Computed values

IrPdO4 in Cmmm, +2.25% biaxial strain in the (001) plane by PBEsol -> net magnetization 0.1 μ_B/atom
tetragonal I$_{4}$MnRb$_{2}$ in I4/mmm, -2.25% biaxial strain in the (001) plane by HSE06 -> net magnetization 0.0 μ_B/atom
orthorhombic CdTi$_{3}$Zn$_{2}$ in Cmmm by HSE06 -> net magnetization 0.5 μ_B/atom
trigonal F$_{6}$LiRu in P312, -1.2% biaxial strain in the (0001) plane by LDA -> net magnetization 0.4 μ_B/atom
tetragonal AgAsCuO$_{4}$ in I$\bar{4}$ by PBEsol+U -> net magnetization 0.1 μ_B/atom
ScCo4Zn in F-43m, +4.5% uniaxial strain along [111] by PBEsol -> net magnetization 0.8 μ_B/atom
tetragonal AsDyORu in P4/nmm, on the lattice of LaRuAsO by HSE06 -> net magnetization 1.3 μ_B/atom
orthorhombic Ni$_{2}$O$_{5}$S$_{7}$Ta$_{4}$ in Amm2 by MGGAC -> net magnetization 0.1 μ_B/atom
monoclinic I$_{6}$Pb$_{2}$V in C2/m by HSE06 -> net magnetization 0.3 μ_B/atom
In3V2NiSe6 in P-62m by PBEsol -> net magnetization 0.2 μ_B/atom
tetragonal Fe$_{6}$GeZn in P4/mmm, -0.8% biaxial strain in the (001) plane by LDA -> net magnetization 1.7 μ_B/atom
Sr2K2NiO2Se2 in I4/mmm by PBEsol+SOC -> net magnetization 0.1 μ_B/atom
CoAg2SnSe4 in I-4 by HSE06 (remark: not the ground state) -> net magnetization 0.4 μ_B/atom
cubic CoIr$_{3}$ in Pm$\bar{3}$m, on the lattice of Ir3Rh by LDA -> net magnetization 0.0 μ_B/atom
Mn2FeSn in F-43m by LDA (VWN) -> net magnetization 1.9 μ_B/atom; vs measured: Mn2FeSn (alloy, P63/mmc): saturation moment per atom 1.045 μB (5 K, neutron powder diffraction)
L12 Fe3Ga in Pm-3m, +2% biaxial strain in the (001) plane by LAK -> net magnetization 2.0 μ_B/atom
trigonal CoO$_{6}$P$_{2}$ in P$\bar{3}$1m, on the lattice of CoAs2O6 by r²SCAN -> net magnetization 0.3 μ_B/atom
cubic MnPbPd$_{2}$ in Fm$\bar{3}$m, on the lattice of MnPd2Sn by HSE06 -> net magnetization 1.1 μ_B/atom
body-centered cubic Rh by r2SCAN+SOC -> net magnetization 0.7 μ_B/atom
cubic BRh$_{3}$Sm in Pm$\bar{3}$m by HSE06 -> net magnetization 0.9 μ_B/atom
trigonal CrGa$_{2}$Se$_{4}$ in P$\bar{3}$m1 by r²SCAN -> net magnetization 0.6 μ_B/atom
tetragonal FeIr$_{2}$Rh in I$\bar{4}$m2 by r²SCAN -> net magnetization 0.9 μ_B/atom
CdNiC2O6 in R-3, +2% biaxial strain in the (0001) plane, other dimensions held by r²SCAN -> net magnetization 0.2 μ_B/atom
rhombohedral CsF$_{6}$Os in R$\bar{3}$ by GAM -> net magnetization 0.4 μ_B/atom